[PBEsol] tetragonal O3SnZn [I4/mcm, tetragonal]: volume = 12 Å³/atom
[SCAN] monoclinic Al4BaCaO8 [Pm, monoclinic], -2.25% biaxial strain in the (100) plane: onset of strong absorption (10 per μm) = 5.961 eV, reflectance at 589 nm = 8.518 %, refractive index at 589 nm = 1.824, extinction coefficient at 589 nm = 0.000, refractive index at 193 nm = 2.141, extinction coefficient at 193 nm = 0.262
[PBEsol] orthorhombic Cu2TaW3 [Cmmm, orthorhombic], -3% uniaxial strain along [010]: volume = 15 Å³/atom
[r2SCAN-L] Sc2Rh6B [Fm-3m]: density of states within about 0.2 eV of the Fermi level = 0.681 states/eV per atom
[r2SCAN] tetragonal InTe [I4/mcm, tetragonal], -0.8% biaxial strain in the (100) plane: lattice constant c = 7.151 Å, density = 6.099 g/cm³, mean distance to the nearest neighbour = 3.014 Å, shortest distance from Te to its first shell of neighbours = 2.827 Å, longest distance from Te to its first shell of neighbours = 2.827 Å, strain normal to the (100) plane = 0.652 % [experiment: unstrained InTe (TlSe type, I4/mcm): a = 8.44, c = 7.13 Å; unstrained InTe (tetragonal, I4/mcm): density = 6.29 g/cm³]
[HSE06] trigonal AlGa2In3P3Sb3 [P31m, trigonal], P31m order with 33% unlike pairs: formation energy = -0.3 eV/atom
[N12] davemaoite (CaO3Si) [Pm-3m, cubic]: volume = 9 Å³/atom [experiment: CaO3Si (P-1): volume = 13.26 Å³/atom (diffraction)]
[rev-vdW-DF2] trigonal Br6Li2Ti [P-31m, trigonal]: calculated smallest direct gap = 1.406 eV
[r2SCAN] hexagonal BiIn [P-6m2, hexagonal], +1% uniaxial strain along [0001]: volume = 30 Å³/atom [experiment: unstrained BiIn (P4/nmm): volume = 29.88 Å³/atom (diffraction)]
[LDA] trigonal NbS2Se4Sn2 [P3m1, trigonal], +2.4% biaxial strain in the (0001) plane, other dimensions held: density of states within about 0.2 eV of the Fermi level = 0.673 states/eV per atom
[PBEsol] rhombohedral La2MgSe6Si [R-3, rhombohedral]: hole mass (harmonic mean over directions) = 0.445 m_e
[LDA] Ga2Al4As3Sb3 [P3m1]: volume = 25 Å³/atom
[PBEsol] orthorhombic O7TaY3 [Cmcm, orthorhombic], +2.25% shear strain between [001] and [100]: hole mass (harmonic mean over directions) = 1.748 m_e, energy relative to the unstrained cell = 2.043 meV/atom, shear stress = 2.235 GPa
[PBEsol] tetragonal AlMoNb2 [P4/mmm, tetragonal]: density of states within about 0.2 eV of the Fermi level = 0.776 states/eV per atom, mean Fermi velocity = 3.320 10⁵ m/s, shear modulus (Hill average) = 68.87 GPa, Young's modulus (Hill average) = 183.6 GPa, energy relative to the Immm structure = -19.10 meV/atom, Poisson's ratio (Hill average) = 0.333
[r2SCAN+D3(BJ)] MgSc2S4 [R-3m], on the lattice of MgAl2S4 (remark: doubtful): electron effective mass = 4.37 m_e
[LDA] GePbC2 [P3m1]: calculated band gap = 0.0 eV